DFT results

Task: estimate the GGA-PBEsol result for MnWCr4 in Pmma.
Answer: magnetic moment 0.5 Bohr magnetons per atom

Q: What does r2SCAN meta-GGA give for tetragonal HfCr3N2 in P4mm (remark: doubtful)?
A: The theoretical density is 8.736 g/cm^3, the average distance from each atom to its closest neighbor is 2.061 angstrom, the unit-cell edge length a is 3.078 angstrom, the c lattice constant is 7.272 angstrom and the mean first-shell distance at the Cr site is 2.125 angstrom.

Q: What does r2SCAN+D3(BJ) give for triclinic C4Br4S3 in P-1?
A: The bulk modulus B is 11 GPa.

Q: What does MVS give for trigonal PbGe3C2 in P3m1?
A: The mean density of states in a window of roughly ±0.2 eV centred on E_F is 0.115 states/eV per atom.

Q: What does DFT-LDA give for Hf2ReMn3 in R-3m?
A: The magnetic moment is 0.4 Bohr magnetons per atom.

Q: What does HLE17 give for tetragonal HfZr2Pt4Bi4 in I-42m (constrained to the HfZr2Pt4Sb4 lattice)?
A: The calculated VBM–CBM gap is 0.3 eV.

Task: estimate the GGA-PBEsol result for rhombohedral V3Al2C2N3 in R3m ((10-10) in-plane biaxial strain of -3%).
Answer: average volume per atom 8 Å^3/atom

Q: What does DFT-LDA give for Li6AsBi in P-6m2?
A: The elastic tensor component C33 is 86.00 GPa, the elastic tensor component C44 is 17.89 GPa, the Poisson's ratio from the Hill-averaged bulk and shear moduli is 0.185, the polycrystalline longitudinal sound velocity is 4.196 km/s, the polycrystalline transverse sound velocity is 2.608 km/s and the Debye temperature from elastic wave velocities is 329.4 K.

Task: estimate the GGA-PBEsol result for Ti3AlN in Pm-3m.
Answer: enthalpy of formation -1.1 eV/atom

Q: What does DFT-LDA give for orthorhombic HgBr2 (mercuric bromide) in Cmc21 (remark: doubtful: it relaxed to a cell whose proportions differ from the given one's by over 8%)?
A: The average volume per atom is 28 Å^3/atom.
Experimentally, it has a volume of 32.73 Å³/atom (diffraction).

Q: What does PET-OMat-S (machine-learned potential) give for TaTiN in P4/nmm?
A: The enthalpy of formation is -0.8 eV/atom.

Q: What does OFR2 give for triclinic Au8In2Bi in P-1 (+1.6% equibiaxial strain in (100), other strain components zero)?
A: The mean density of states in a window of roughly ±0.4 eV centred on E_F is 0.332 states/eV per atom.

Q: What does r2SCAN meta-GGA give for tetragonal In2BiSe in P4/mmm?
A: The unit-cell edge length a is 4.308 angstrom, the c lattice constant is 6.029 angstrom, the theoretical density is 7.681 g/cm^3 and the average distance from each atom to its closest neighbor is 3.015 angstrom.

Task: estimate the GGA-PBEsol result for monoclinic MnIrZn4 in C2/m (uniaxial [100] strain of +1.5%).
Answer: magnetic moment 0.0 Bohr magnetons per atom

Q: What does CHGNet 0.3.0 (machine-learned potential) give for hexagonal MnS (manganese sulfide) in P63/mmc (remark: not the ground state; doubtful: it relaxed to a cell whose proportions differ from the given one's by over 8%)?
A: The modulus of rigidity (Hill average) is 33.83 GPa, the VRH Young's modulus is 94.45 GPa, the elastic tensor component C11 is 196.3 GPa, the elastic tensor component C12 is 125.3 GPa, the elastic tensor component C13 is 129.5 GPa and the elastic tensor component C33 is 201.6 GPa.

Q: What does SOGGA give for monoclinic Ba4PtAu in C2/m?
A: The enthalpy of formation is -0.5 eV/atom.

Task: estimate the PET-OMat-S (machine-learned potential) result for orthorhombic Ir3Fe3Cu2 in Cmmm ((001) in-plane biaxial strain of -2.4%).
Answer: strain energy per atom 14.09 meV/atom and average in-plane stress (tensile positive) -7.388 GPa

Q: What does GGA-PBEsol give for monoclinic Li2SnTe3 in Cm (atomic ordering with Cm symmetry) (remark: doubtful: the gap is so narrow that the bands may be inverted)?
A: The average electron effective mass is 0.24 m_e.

Task: estimate the DFT-LDA result for Cu2SiTe3 in Cm (Imm2 order) (remark: doubtful: it includes the strain energy of another functional's geometry).
Answer: total-energy difference E − E(ordered Cc) 0.683 meV/atom

Task: estimate the r2SCAN meta-GGA result for cubic ordered Mg0.5Zn0.5Pt3 in Fm-3m ((111) in-plane biaxial strain of -1.6%).
Answer: mean density of states in a window of roughly ±0.2 eV centred on E_F 0.841 states/eV per atom, strain energy per atom 10.09 meV/atom and average in-plane stress (tensile positive) -7.122 GPa

Q: What does r2SCAN+rVV10 give for NbWMoSe6 in P3m1?
A: The elastic tensor component C33 is 46.40 GPa, the elastic tensor component C44 is 15.07 GPa and the Poisson's ratio from the Hill-averaged bulk and shear moduli is 0.232.

Q: What does GGA-PBEsol give for hexagonal Cu3Sn in P63/mmc ((11-20) in-plane biaxial strain of -2.4%) (remark: doubtful)?
A: The mean density of states in a window of roughly ±0.2 eV centred on E_F is 0.275 states/eV per atom.

Task: estimate the HSE06 hybrid DFT result for tetragonal La10Ag8LiZn in I4/mmm.
Answer: calculated VBM–CBM gap 0.0 eV

Task: estimate the SevenNet-0+D3(BJ) (machine-learned potential) result for monoclinic C28H14O6 in P21/c.
Answer: enthalpy of formation -0.3 eV/atom

Task: estimate the HSE06 hybrid DFT result for cubic PtN2 (platinum pernitride) in Pa-3 ((111) in-plane biaxial strain of -1.5%).
Answer: unit-cell edge length a 4.756 angstrom, theoretical density 13.78 g/cm^3, average distance from each atom to its closest neighbor 1.623 angstrom, d_min(N–first shell) 1.410 angstrom, maximum first-shell bond length around nitrogen 1.415 angstrom and ε_⊥ (normal to the (111) plane) 1.301 %
As measured, unstrained PtN2 (Pa-3) has a = 4.804 Å (synchrotron X-ray diffraction).

Task: estimate the r2SCAN meta-GGA result for CrB-type zirconium monosilicide (uniaxial [001] strain of -1%).
Answer: average volume per atom 18 Å^3/atom
Experiment gives unstrained ZrSi (Cmcm) a volume of 17.49 Å³/atom (diffraction).

Q: What does HSE06+BSE give for cubic Kr (krypton) in Fm-3m (at 8 GPa)?
A: The reflectance R at λ = 589 nm is 7.603 %, the n at 589 nm is 1.761, the n at 193 nm is 2.053 and the absorption index k at 193 nm is 0.000.
When Kr (solid, Fm-3m) at ambient pressure is measured, the refractive index is 1.346 (at 546.1 nm, solid at the triple point).

Q: What does DD-RSH-CAM give for monoclinic Sc3InGa2Al4Sb10 in C2?
A: The calculated VBM–CBM gap is 1.1 eV.

Task: estimate the HSE06 hybrid DFT result for Au2SnP2 in P-3m1 (remark: doubtful: it includes the strain energy of another functional's geometry).
Answer: enthalpy of formation 0.2 eV/atom

Q: What does rMS-RPBEl give for trigonal Au2In2Sb in P-3m1?
A: The enthalpy of formation is -0.2 eV/atom.

Task: estimate the SOGGA11 result for monoclinic C10H6O6 in C2/c (at 3 GPa).
Answer: hole eff. mass (directional harmonic avg.) 2.574 m_e

Task: estimate the DFT-LDA result for tetragonal Co2B (dicobalt boride) in I4/mcm ((001) in-plane biaxial strain of +1.2%).
Answer: strain energy per atom 4.070 meV/atom and average in-plane stress (tensile positive) 6.106 GPa